Computed values

## B2NSb (P-6m2)
rev-vdW-DF2 results
volume: 18 Å³ per atom

## Zr2N2O (C2/m, #12)
GGA-PBE results
volume: 12 Å³ per atom

## ordered Au2PbP1.5Sb0.5 (Cm, #8), +1% uniaxial strain along [100]
GGA-PBEsol results
volume: 23 Å³ per atom

## InGa2As2Sb (P3m1, #156), +1.5% biaxial strain in the (0001) plane
MACE-MPA-0 (machine-learned potential) results
volume: 28 Å³ per atom

## VTiCN (R3m), -1.2% uniaxial strain along [0001]
r²SCAN results
volume: 9 Å³ per atom

## ordered AlSe0.5S0.5 (Pmn21, #31)
GGA-PBEsol results
volume: 24 Å³ per atom

## In2GaP3 (P3m1, #156)
r²SCAN results
volume: 24 Å³ per atom

## Ru11Rh (Amm2, #38), -2.4% biaxial strain in the (010) plane
GGA-PBEsol results
volume: 13 Å³ per atom

## CaPd5 (P6/mmm)
GGA-PBE results
volume: 19 Å³ per atom
experiment: volume 16.15 Å³/atom (diffraction)

## Na2NbOsO6 (R-3)
GGA-PBEsol results
volume: 12 Å³ per atom

## cubic spinel Zn2GeO4 (Fd-3m)
GGA-PBE results
volume: 11 Å³ per atom
experiment: Zn2GeO4 (R-3): volume 13.41 Å³/atom (diffraction)

## ordered Cs0.5K0.5YCdN2 (I-42m, #121)
PET-MAD-S 1.6 (machine-learned potential) results
volume: 24 Å³ per atom

## WN (P63mc), +4.5% biaxial strain in the (0001) plane
GGA-PBEsol results
volume: 12 Å³ per atom
experiment: unstrained WN (P-6m2): volume 10.23 Å³/atom (diffraction)

## Zn3S2Se (P3m1, #156)
Stillinger-Weber (force field) results
volume: 21 Å³ per atom

## Ir2PtCuAl8 (C222, #21), +2.4% uniaxial strain along [001]
MACE-MPA-0 (machine-learned potential) results
volume: 16 Å³ per atom

## Ni3Cu3Sn2 (Pm, #6), at 3 GPa
GGA-PBE results
volume: 13 Å³ per atom